{"formula": "YGaGeO5", "sg": "C2/c", "xc": "DFT-r2SCAN", "calculated band gap [eV]": 3.92}
{"formula": "cubic Laves phase SmRh2", "xc": "DFT-r2SCAN", "volume [Å³ per atom]": 18.0, "measured": "volume 17.86 Å³/atom (diffraction)"}
{"formula": "LaCuPb", "sg": "#186", "xc": "DFT-r2SCAN", "density [g/cm³]": 8.91, "energy above competing phases [meV/atom]": 24, "cohesive energy [eV/atom]": 4.08, "states at Fermi level [per eV per atom]": 0.10}
{"formula": "MgO: MgO with 1 C and 2 H added, and 1 Mg removed, in charge state +2, structure 1e2c2c", "xc": "DFT-r2SCAN", "energy from the start [eV]": -6.57}
{"formula": "MgMoO4·H2O", "sg": "#70", "xc": "DD-r2SCANH with spin-orbit coupling", "excess of the least direct gap over the band gap by DD-r2SCANH [eV]": 0.00}
{"formula": "Be2SiO4", "sg": "R-3", "xc": "DFT-PBEsol", "net moment [μB per atom]": 0.00}
{"formula": "Li5ReO6", "sg": "#12", "case": "(11-1) surface", "xc": "r2SCAN+rVV10", "semilocal electron affinity [eV]": 3.94, "semilocal ionisation energy [eV]": 6.57}
{"formula": "Sr2Mo2Ni15", "sg": "R-3m", "xc": "DFT-r2SCAN", "largest atomic moment [μB]": 0.59, "magnetisation [T]": 0.28, "size of the spin polarisation at Fermi level [%]": 38, "lead of parallel spins over the best other order [meV per magnetic atom]": 24}